DFT results

tetragonal SmGa6 (P4/nbm, tetragonal) / r²SCAN / average QTAIM charge of Sm 1.42 e / average QTAIM charge of Ga -0.24 e
tetragonal FrTlTe2 (I4/mcm, tetragonal) / r2SCAN + spin-orbit coupling / valence-band spin splitting 0.00 meV / coefficient α of the SOC-induced valence-band spin splitting 0.00 eV Å / spin splitting of the conduction band 0.00 meV / conduction-band spin-splitting constant α 0.00 eV Å
monoclinic Co2Rh4Ir5 (C2/m, monoclinic) / r²SCAN / Co 3d electron count per atom (filled states) 7.6 / occupied Co 3d band center relative to the Fermi level -2.69 eV / Rh 4d electron count per atom (filled states) 8.2 / occupied Rh 4d band center relative to the Fermi level -3.15 eV / Ir 5d electron count per atom (filled states) 7.8 / occupied Ir 5d band center relative to the Fermi level -3.81 eV
cubic Ba6Ni25S27 (Pm-3m, cubic) / r²SCAN / net magnetization 0.010 T / spin polarization ratio at the Fermi level -1 %
orthorhombic SbSBr (Pnma, orthorhombic) / r2SCAN+rVV10 / ΔH_f -0.52 eV per atom
CuAu II / r²SCAN / volume per atom 14.6 Å3/atom; vs experimental value: volume 14.44 Å³/atom (diffraction)
orthorhombic CaAu3 (Pmmn, orthorhombic) / r²SCAN / maximum ρλ over the transport axes 14.3 ×10⁻¹⁶ Ω m²
monoclinic BaAu11Al (C2/m, monoclinic) / r²SCAN / ε_2 at 0.5 eV excluding the intraband (Drude) term 80 / ε_2 at 0.75 eV excluding the intraband (Drude) term 61 / ε_2 at 1 eV excluding the intraband (Drude) term 47 / ε_2 at 1.25 eV excluding the intraband (Drude) term 37 / ε_2 at 1.5 eV excluding the intraband (Drude) term 24 / ε_2 at 2 eV excluding the intraband (Drude) term 14
tetragonal LaScO2S (P4mm, tetragonal) / r²SCAN / V_zz(La) 7.55 ×10²¹ V/m² / (V_xx − V_yy)/V_zz at the La site 0.00 / La quadrupolar coupling constant C_Q (absolute value) 37.6 MHz / highest-frequency La NQR line 8.06 MHz / V_zz(Sc) 4.87 ×10²¹ V/m² / (V_xx − V_yy)/V_zz at the Sc site 0.00
rhombohedral RbNa2Cu3As2 (R-3m, rhombohedral) / r²SCAN / ΔH_f -0.40 eV per atom
monoclinic Ta3Nb4Mo4 (C2/m, monoclinic) / r²SCAN / ε_2 at 3 eV excluding the intraband (Drude) term 19 / ε_2 at 5 eV excluding the intraband (Drude) term 20
C12H24Si3 (Fdd2) / r2SCAN+rVV10 / volume per atom 10.3 Å3/atom
Y3Pd5Si (Imma) / r²SCAN / ω_p 2.90 eV / Fermi-surface rms average of v_F 3.91 ×10⁵ m/s / λ × ρ_0 24.7 ×10⁻¹⁶ Ω m² / plasma frequency along the direction where it is lowest 2.29 eV / maximum plasma frequency 3.65 eV / electrical resistivity times electron mean free path (ρ·λ) for transport along the best axis 16.2 ×10⁻¹⁶ Ω m²
Na3GdBr6 (P21/c) / r2SCAN+rVV10 / hole effective mass m_h* at 4° from the (001) normal 0.87 m_e / hole effective mass at 4° from the a axis 4.0 m_e / hole eff. mass (b direction) 5.8 m_e
orthorhombic Ce4AmO9 (Imm2, orthorhombic) / HSE06 / size of the largest magnetic moment inside any americium atomic sphere 5.36 Bohr magnetons / size of the largest magnetic moment inside any cerium atomic sphere 0.52 Bohr magnetons
Y4Bi3Te (I4/mmm) / r2SCAN+rVV10 / maximum ρλ over the transport axes 34.5 ×10⁻¹⁶ Ω m²